First-principles data

HSE12s gives Co$_{6}$ZnGaSi$_{4}$ (space group P6/mmm) a net magnetic moment of 0.84 μB/atom.
MACE-MPA-0+D3(BJ) (machine-learned potential) gives In3AsS2Se4 (space group Cm) a volume of 23.3 Å³/atom.
r2SCAN predicts that ordered NaSn$_{0.5}$Ge$_{0.5}$Te$_{2}$ (space group Fmm2) has a density of 4.177 g/cm³, a mean distance to the nearest neighbour of 2.764 Å, a lattice constant a of 8.460 Å, a lattice constant b of 10.51 Å, a lattice constant c of 13.38 Å and a mean distance from the Na site to its 4 nearest neighbours of 3.076 Å.
PBEsol predicts that NiB$_{4}$ (space group R$\bar{3}$m) has a formation energy of -0.06 eV/atom.
LDA predicts that CsScS$_{2}$ (space group R$\bar{3}$m) has a calculated band gap of 1.30 eV.
r²SCAN+D3(BJ) predicts that magnesium metastannate (MgSnO$_{3}$) (space group P2$_{1}$/m) has a calculated band gap of 2.20 eV. In the lab, MgSnO3 (phase not stated) shows an optical gap of 3.38 eV (film, direct allowed, spray-deposited from 1:1 Mg:Sn solution, annealed at 500 C, Tauc plot).
HSE06+D3(BJ) predicts that berndtite (tin disulfide) (space group P$\bar{3}$m1) (+1.5% [1$\bar{1}$00]/[0001] shear strain) has a calculated band gap of 2.23 eV. Experiment gives unstrained SnS2 (P-3m1) a band gap of 2.28 eV (single crystal, XPS and inverse photoemission).
optPBE-vdW predicts that ZrMnAu$_{4}$ (space group C2/m) has a formation energy of -0.36 eV/atom.
SOGGA11 gives V6GaSb (space group Pm-3) a volume of 15.2 Å³/atom.
LDA gives InAlTe$_{3}$ (space group Cmc2$_{1}$) a mean electron effective mass of 0.63 m_e.
LAK gives Sb$_{5}$AlN$_{3}$P$_{3}$ (space group P3m1) (remark: doubtful: the gap is so narrow that the bands may be inverted) a mean electron effective mass of 0.40 m_e.
BEEF-vdW gives HfMoGe$_{2}$ (space group R$\bar{3}$m) a density of states within about 0.2 eV of the Fermi level of 0.655 states/eV per atom and a mean Fermi velocity of 2.822 10⁵ m/s.
TASK gives Al$_{6}$As$_{5}$Sb (space group P3m1) a hole mass (harmonic mean over directions) of 0.312 m_e.
HSE06 predicts that manganese gallium selenide (MnGa$_{2}$Se$_{4}$) (space group I$\bar{4}$2m) has a largest spin moment on one atom of 4.531 μB. When MnGa2Se4 (I-4) is measured, the ordered moment is 4.8 μB (for Mn, neutron powder diffraction at 4.2 and 3 K).
HSE06 predicts that CaAg$_{2}$S$_{4}$ (space group I4$_{1}$/a) has a calculated band gap of 0.33 eV.
HSE06 predicts that CuZnHgBO$_{4}$ (space group I$\bar{4}$) has a net magnetic moment of 0.00 μB/atom.